Q: What does r2SCAN+rVV10 give for holmium bromide (C2/m, monoclinic)?
A: The bulk modulus is 13 GPa.

Task: estimate the r2SCAN+U result for Mn2FeNbO6 (R3).
Answer: volume 11.2 Å³/atom

Task: estimate the HSE06 result for chalcopyrite CuGaTe2 (I-42d).
Answer: calculated least direct gap 1.39 eV
When CuGaTe2 (I-42d) is measured, the band gap is 1.24 eV (at about 300 K).

Q: What does r2SCAN give for Co5Al6 (Immm, orthorhombic)?
A: The shear modulus is 112 GPa and the Young's modulus is 269 GPa.